Al2VTi [P4/mmm] by hybrid DFT (HSE06) → theoretical VBM–CBM gap 0.00 eV
YPtAuAg [F222] by DFT (r2SCAN) → theoretical VBM–CBM gap 0.00 eV
alpha-Ti, +2.4% biaxial strain parallel to (10-10), zero out-of-plane strain by TM → theoretical VBM–CBM gap 0.00 eV [observed: unstrained Ti (P63/mmc): band gap = 0 eV (a metal, no gap)]
Zn4Cd2S3Se3 [P3m1], (10-10) in-plane biaxial strain of +1% by DD-RSH-CAM → theoretical VBM–CBM gap 2.10 eV
K3NaTe2 [P-4m2] by HSEsol → theoretical VBM–CBM gap 2.73 eV
Ba4Te3O [Pm-3m] by GW (G0W0 from HSE06) → theoretical VBM–CBM gap 1.73 eV
Hg3Pb3SeTe5 [Pmm2] by PBE0 → theoretical VBM–CBM gap 1.42 eV
SnCdO3 [R3c] by DFT (r2SCAN) → theoretical VBM–CBM gap 1.50 eV [observed: SnCdO3 (Pnma): optical gap = 3.0 eV (at an unstated temperature)]
In2LiAuO4 [P-6m2], under 4 GPa pressure by DFT (PBEsol) → theoretical VBM–CBM gap 0.00 eV
V2Ta2C3 [R3m] by DFT (PBEsol) → theoretical VBM–CBM gap 0.00 eV
TaAu3Te4 [P-43m], lattice fixed to that of Ag3TaTe4 by hybrid DFT (HSE06) → theoretical VBM–CBM gap 1.57 eV
ZnBa2SeO6 [Fm-3m] by HSEsol+SOC → theoretical VBM–CBM gap 1.36 eV
GaAgSeTe [I212121], lattice fixed to that of AgInSeTe by hybrid DFT (HSE06) → theoretical VBM–CBM gap 0.96 eV
KInSi [P-6m2] by hybrid DFT (HSE06) → theoretical VBM–CBM gap 0.38 eV
CoW [P4/mmm] by hybrid DFT (HSE06) → theoretical VBM–CBM gap 0.00 eV
GaK3P2O8 [C2/m] by r²SCANh → theoretical VBM–CBM gap 6.09 eV
ZnHg2MgCd2S6 [Cm] by hybrid DFT (HSE06) → theoretical VBM–CBM gap 1.84 eV
ScInCu2O4 [P2/m] by DFT (r2SCAN) → theoretical VBM–CBM gap 1.67 eV
ZnHgCdMgTe4 [Pm] by r²SCAN-L → theoretical VBM–CBM gap 1.02 eV
Rb2CsKAg4S4 [C2/m], +2% biaxial strain in the (100) plane, other dimensions held by GW (G0W0 from r²SCAN) → theoretical VBM–CBM gap 1.26 eV
PbSnGe7Si [Cm] by DFT (PBEsol) → theoretical VBM–CBM gap 0.00 eV
Ta5ZrC3 [P3m1] by hybrid DFT (HSE06) → theoretical VBM–CBM gap 0.00 eV
CaMgS2 [R-3m] by DSH → theoretical VBM–CBM gap 4.47 eV
SnHgAgCuSe4 [I-4] by TASK (remark: doubtful: so small a gap may close between the k-points) → theoretical VBM–CBM gap 0.05 eV